Simulation summary

Q: What does PBE+U give for Mn3Al2Ge4O14 (P321)?
A: The a-axis lattice constant is 7.966 Å and the length of lattice vector c is 4.841 Å.

Task: estimate the DFT (PBE) result for Ti2Ga (P6_3/mmc).
Answer: a-axis lattice constant 4.531 Å, length of lattice vector c 5.471 Å, crystallographic density D_x 5.650 g/cm3 and average nearest-neighbor distance ⟨d_NN⟩ 2.656 Å
In the lab, Ti2Ga (P63/mmc) shows a = 4.51, c = 5.5 Å (Ni2In type, approximate composition, X-ray diffraction).

Q: What does rev-vdW-DF2 give for ordered W0.5Mo0.5S2 (P-6m2)?
A: The a-axis lattice constant is 3.169 Å, the length of lattice vector c is 12.37 Å, the crystallographic density D_x is 6.298 g/cm3 and the average nearest-neighbor distance ⟨d_NN⟩ is 2.413 Å.

Q: What does PBE+D3(BJ) give for TiPtS4 (C2/m)?
A: The a-axis lattice constant is 12.25 Å, the b lattice parameter is 3.456 Å, the length of lattice vector c is 5.786 Å, the crystallographic density D_x is 5.612 g/cm3, the average nearest-neighbor distance ⟨d_NN⟩ is 2.407 Å and the β (conventional cell) is 116.3 deg.

Q: What does DFT (PBE) give for a 2D slab of gallium(III) nitride (GaN)?
A: The a-axis lattice constant is 3.211 Å, the average nearest-neighbor distance ⟨d_NN⟩ is 1.854 Å and the thickness between the outermost atoms is 0.000 Å.

Q: What does DFT (PBE) give for Li2OsFeN6 (R-3)?
A: The a-axis lattice constant is 5.182 Å, the length of lattice vector c is 12.42 Å, the crystallographic density D_x is 5.933 g/cm3, the average nearest-neighbor distance ⟨d_NN⟩ is 1.913 Å, the shortest bond length from Os to its first coordination sphere is 1.940 Å and the maximum first-shell Os–neighbour separation r_max is 1.940 Å.

Task: estimate the DFT (PBEsol) result for LaRu3Si2 (P6/mmm).
Answer: a-axis lattice constant 5.611 Å, length of lattice vector c 3.592 Å, crystallographic density D_x 8.448 g/cm3 and average nearest-neighbor distance ⟨d_NN⟩ 2.555 Å
In the lab, it shows a = 5.676, c = 3.558 Å (powder XRD at room temperature).

Q: What does DFT (PBEsol) give for β-antimony(III,V) oxide (C2/c) (uniaxial strain ε = +1.6% along [001])?
A: The a-axis lattice constant is 12.03 Å, the b lattice parameter is 4.845 Å, the length of lattice vector c is 5.483 Å, the crystallographic density D_x is 6.591 g/cm3, the average nearest-neighbor distance ⟨d_NN⟩ is 2.008 Å and the shortest bond length from Sb to its first coordination sphere is 1.990 Å.
Experimentally, SbO2 (C2/c) has a = 12.057, b = 4.835, c = 5.384 Å (single crystal, single-crystal X-ray diffraction, on the paper's own axes). Experimentally, unstrained SbO2 (cervantite, Pna21) has a density of 6.64 g/cm³ (synthetic).

Q: What does DFT (r2SCAN) give for yttrium(III) chloride (YCl3) (P6_3/m) (uniaxial strain ε = -0.8% along [0001])?
A: The a-axis lattice constant is 7.550 Å, the length of lattice vector c is 3.924 Å, the crystallographic density D_x is 3.348 g/cm3, the average nearest-neighbor distance ⟨d_NN⟩ is 2.755 Å, the shortest bond length from Y to its first coordination sphere is 2.755 Å and the maximum first-shell Y–neighbour separation r_max is 3.028 Å.
When unstrained YCl3 (monoclinic, C2/m) is measured, the density is 2.61 g/cm³ (298 K, X-ray density).

Task: estimate the DFT (PBE) result for zinc metasilicate (ZnSiO3) (Ibam) (initially orthorhombic Ibam).
Answer: a-axis lattice constant 9.453 Å, b lattice parameter 11.01 Å, length of lattice vector c 5.526 Å, crystallographic density D_x 3.268 g/cm3, average nearest-neighbor distance ⟨d_NN⟩ 1.700 Å and shortest Zn nearest-neighbor distance 1.959 Å
In experiments on ZnSiO3 (amorphous), the density is 3.86 g/cm³ (glass).

Q: What does DFT (PBE) give for ordered Cd0.5Hg0.5S (R3m)?
A: The a-axis lattice constant is 4.217 Å, the length of lattice vector c is 20.61 Å, the crystallographic density D_x is 5.920 g/cm3, the average nearest-neighbor distance ⟨d_NN⟩ is 2.575 Å, the shortest bond length from Cd to its first coordination sphere is 2.570 Å and the maximum first-shell Cd–neighbour separation r_max is 2.572 Å.

Q: What does DFT (PBEsol) give for CrB-type nickel monoboride (uniaxial strain ε = -1.5% along [001])?
A: The a-axis lattice constant is 2.918 Å, the b lattice parameter is 7.315 Å, the length of lattice vector c is 2.925 Å, the crystallographic density D_x is 7.395 g/cm3, the average nearest-neighbor distance ⟨d_NN⟩ is 1.928 Å and the shortest bond length from B to its first coordination sphere is 1.774 Å.
In the lab, NiB (Cmcm) shows a = 2.925, b = 7.396, c = 2.966 Å (diffraction, on the paper's own axes). In the lab, unstrained NiB (orthorhombic, Cmcm) shows a density of 7.17 g/cm³ (theoretical density from lattice).

Task: estimate the DFT (PBEsol) result for Ga3Al3As5Sb (P3m1) (-2% equibiaxial strain in (0001)).
Answer: a-axis lattice constant 3.982 Å, length of lattice vector c 20.11 Å, crystallographic density D_x 4.728 g/cm3, average nearest-neighbor distance ⟨d_NN⟩ 2.450 Å, shortest bond length from Al to its first coordination sphere 2.444 Å and maximum first-shell Al–neighbour separation r_max 2.459 Å

Q: What does PBE+U give for Ba2TiCrO6 (P3m1)?
A: The a-axis lattice constant is 5.728 Å and the length of lattice vector c is 14.06 Å.

Q: What does DFT (PBE) give for ordered Ga0.6Al0.4N (I-4m2)?
A: The a-axis lattice constant is 3.179 Å, the length of lattice vector c is 22.42 Å, the crystallographic density D_x is 4.884 g/cm3, the average nearest-neighbor distance ⟨d_NN⟩ is 1.938 Å, the shortest bond length from Al to its first coordination sphere is 1.912 Å and the maximum first-shell Al–neighbour separation r_max is 1.919 Å.

Task: estimate the DFT (LDA) result for Mg2CeCu9 (P6_3/mmc) (-2% equibiaxial strain in (11-20)).
Answer: a-axis lattice constant 4.852 Å, length of lattice vector c 15.42 Å, crystallographic density D_x 7.885 g/cm3, average nearest-neighbor distance ⟨d_NN⟩ 2.466 Å, shortest bond length from Ce to its first coordination sphere 2.783 Å and maximum first-shell Ce–neighbour separation r_max 3.368 Å
When unstrained Mg2CeCu9 (hexagonal, ordered CeNi3-derived, P63/mmc) is measured, a = 5.05, c = 16.29 Å (300 K, powder x-ray diffraction).